Simulation summary

RuNiP (space group P-62m, #189); AM05; average DOS within approximately ±0.2 eV of the Fermi level 0.752 states/eV per atom
In6P4SbAs (space group Cm, #8), under biaxial strain of +1.5% in the (010) plane; SevenNet-0 (machine-learned potential); minimum optical phonon frequency ω_min at the Γ point (imaginary modes negative) 41.37 cm⁻¹
Zn5S3SeTe (space group R3m, #160), under biaxial strain of -1.5% in the (10-10) plane; HSE12s; volume 22 Å³ per atom
SiO2 (space group P6_322, #182); non-SCC DFTB (tight binding) (remark: without LO-TO splitting); maximum zone-center phonon frequency (no LO-TO splitting) 1241 cm⁻¹; vs lab value: SiO2 (P42/mnm): highest zone-centre phonon 966.2 cm⁻¹ (Raman)
Pt2Al3 (space group P-3m1); HSE06; calculated band gap 0.0 eV
SiSe2 (space group I-42d, #122), under biaxial strain of +2.4% in the (001) plane; HSE06; calculated band gap 3.5 eV; vs lab value: unstrained SiSe2 (phase not stated): band gap 2.4 eV
Sc2Al3 (space group P4/m, #83); LDA; volume 18 Å³ per atom
ScTlSe2 (space group P6_3/mmc, #194); GGA-PBEsol; electron effective mass 0.88 m0
ilmenite-type ZnGeO3 (space group R-3), +3% biaxial strain in the (11-20) plane; rigid-ion Morse (force field); energy relative to the unstrained structure 16.24 meV per atom; average in-plane stress (σ_xx + σ_yy)/2 (tensile > 0) 8.781 GPa
Ba2LaRuO6 (space group P-1); MACE-MPA-0+D3(BJ) (machine-learned potential) (remark: not the ground state; without LO-TO splitting); maximum zone-center phonon frequency (no LO-TO splitting) 720 cm⁻¹
MnPt3Ga2 (space group P-3m1, #164); SevenNet-0 (machine-learned potential) (remark: not the ground state); minimum optical phonon frequency ω_min at the Γ point (imaginary modes negative) 30.57 cm⁻¹
SnZr3SSe7 (space group P3m1); r2SCAN+D3(BJ); volume 25 Å³ per atom